Calculated properties

| formula | symmetry | case | lab value | method | remark | result |
|---|---|---|---|---|---|---|
| Al2 Ga1 Lu1 O6 | R3, rhombohedral | - | - | DFT (PBE) | - | volume 10.1 Å3/atom |
| SrBa2F6 | P-3m1 | +2.25% shear strain between [0001] and [11-20] | - | DFT (PBEsol) | doubtful | mh* (harmonic average over directions) 5.377 mₑ |
| C1 Cr4 N1 Sn2 | P3̄m1, trigonal | - | - | DFT (PBEsol) | - | density of states within about 0.2 eV of the Fermi energy 0.852 states/eV per atom; spin polarization near EF -16.02 %; largest single-site spin moment (m_max) 0.722 μB |
| Ag1 Al4 Ni3 | Cmmm, orthorhombic | +1.5% biaxial strain parallel to (001) | - | DFT (PBEsol) | - | maximum first-shell Ni–neighbour separation r_max 3.195 angstrom; relative change in the (001) interplanar spacing -1.420 % |
| ZnSnPbBr6 | P312 | at 8 GPa | - | HSE06@PBE | - | computed band gap 1.29 eV |
| Al1 Bi1 La1 O6 Sc1 | R3, rhombohedral | -1.2% [11̄00] uniaxial strain | - | PET-OMAD-S (machine-learned potential) | - | E_strain 0.771 meV per atom; axial stress under uniaxial loading (tensile positive) -1.400 GPa |
| paraelectric LiNbO3 | R-3c | at 4 GPa | - | GLLB-SC | doubtful | average electron effective mass 0.79 mₑ |
| B1 P1 | P6₃/mmc, hexagonal | +0.5% [11̄00] uniaxial strain | - | vdW-DF-cx | - | E_strain 0.459 meV per atom; axial stress under uniaxial loading (tensile positive) 1.878 GPa |
| C5 Mo2 Nb1 Ta2 | I4/mmm, tetragonal | - | - | r2SCAN meta-GGA | doubtful: it includes the strain energy of another functional's geometry | formation energy -0.39 eV per atom |
| Bi2 Ge2 Te1 | - | nanosheet | - | PW91 | - | density of states within about 0.2 eV of the Fermi energy 0.569 states/eV per atom |
| Ta2O5 | Pmmn | - | - | DFT-LDA | doubtful | energy relative to the I4/mmm phase -232.0 meV per atom |
| δ-NbN | - | - | volume = 10.57 Å³/atom (diffraction) | PW91 | - | volume 10.8 Å3/atom |